DFT results

Ni2Mg2Si3 (space group C2/m), [100] axis strained uniaxially by -2% / r²SCAN / lattice parameter along the a axis 8.997 Å / unit cell dimension b 3.776 Å / c-axis lattice parameter 6.286 Å / theoretical density 4.337 g/cm^3 / average distance from each atom to its closest neighbor 2.361 Å / shortest Mg–X distance (X in the first shell) 2.518 Å
Ga2SSe2 (space group R3m) / SevenNet-l3i5 (machine-learned potential) (remark: doubtful: it includes the strain energy of another functional's geometry) / enthalpy of formation -0.44 eV atom⁻¹
Ba2IrZnO6 (space group Fm-3m) / HSE / net magnetization 0.30 μ_B/atom
Sn2PSe2 (space group R-3m), ε = +1.6% along [11-20], all other strain components zero / MS0 / average DOS within approximately ±0.2 eV of the Fermi level 0.219 states/eV per atom
MgLu2SiSe6 (space group R-3) / SevenNet-l3i5 (machine-learned potential) / softest optical mode frequency at q = 0 (negative if unstable) 57.44 cm^-1
HgZrMg (space group P4/nmm), at the lattice parameters of MgZrZn / HSE / bulk modulus K 101 GPa
Cd6S5Se (space group P31m) / vdW-DF-cx (remark: doubtful: it includes the strain energy of another functional's geometry) / enthalpy of formation -0.72 eV atom⁻¹
InAuMg2S4 (space group I-42m), (001)-plane biaxial strain: +3% / TASK / theoretical lowest direct band-gap energy E_dir 2.351 eV
Nb3Co2RuSi3 (space group P3m1) / GGA-PBEsol / average DOS within approximately ±0.2 eV of the Fermi level 0.723 states/eV per atom
Li3PO4 (lithium phosphate) (space group I-42m) / r2SCANh / theoretical energy gap 7.88 eV; vs measured: Li3PO4 (Pnma): optical gap 8.37 eV (single crystal, 78 K, optical absorption edge at K = 100 cm-1)
ZrSn2PtS8 (space group P3m1), +3% uniaxial strain along [1-100], other dimensions held / r2SCAN+rVV10 (remark: doubtful) / electron band mass 0.64 m0
CuPt2Cr (space group P4/mmm) / BEEF-vdW / enthalpy of formation -0.26 eV atom⁻¹
TiSe5 (space group Cmcm), +1.2% biaxial strain in the (010) plane / HSE06+D3(BJ) / theoretical energy gap 0.00 eV
PbFe7 (space group I4/mmm) / EAM (force field) / arithmetic mean of the Voigt and Reuss shear moduli 52.06 GPa / VRH-averaged elastic modulus E 139.1 GPa / stiffness matrix element C11 240.8 GPa / stiffness matrix element C12 93.09 GPa / stiffness matrix element C13 124.0 GPa / stiffness matrix element C33 144.0 GPa
PrKS2 (space group R-3m) / r²SCAN / net magnetization 0.50 μ_B/atom
Al6CoWTa (space group P2) / PET-OMat-S (machine-learned potential) (remark: without LO-TO splitting) / highest phonon wavenumber at q = 0 (without LO–TO splitting) 414 cm^-1
cinnabar (mercury sulfide) / r2SCAN+D3(BJ) / stiffness matrix element C33 49.45 GPa / stiffness matrix element C44 18.71 GPa / Hill-averaged Poisson ratio 0.249; vs measured: C33 50.92 GPa (cinnabar, single crystal), C44 21.4 GPa (α (cinnabar), single crystal, constant electric field)
GeTiO3 (space group P4mm), at 16 GPa / HSEsol / theoretical energy gap 2.48 eV
Cu3SrBaO5 (space group Pm) / GGA-PBEsol / average DOS within approximately ±0.4 eV of the Fermi level 0.276 states/eV per atom
LaPtGe2Si (space group I4mm) / HISS / average DOS within approximately ±0.2 eV of the Fermi level 0.200 states/eV per atom
Pt2Co3Fe3 (space group Pmm2) / GGA-PBEsol / average DOS within approximately ±0.2 eV of the Fermi level 1.011 states/eV per atom / electron spin polarization in an energy window around E_F -43.41 % / largest atomic spin magnetic moment 2.565 μ_B
MgCdSe2 (space group Amm2), -0.5% biaxial strain in the (100) plane / DD-r2SCANH / theoretical lowest direct band-gap energy E_dir 2.920 eV / median of the energy distribution of optical transitions 7.172 eV
Co8Fe (space group I4/mmm), [100] axis strained uniaxially by +0.8% / PET-OMat-S (machine-learned potential) / elastic strain energy 0.482 meV atom⁻¹ / uniaxial tensile stress (negative in compression) 1.731 GPa
IrFeLaSi2 (space group I-4m2) / LDA / average DOS within approximately ±0.2 eV of the Fermi level 0.543 states/eV per atom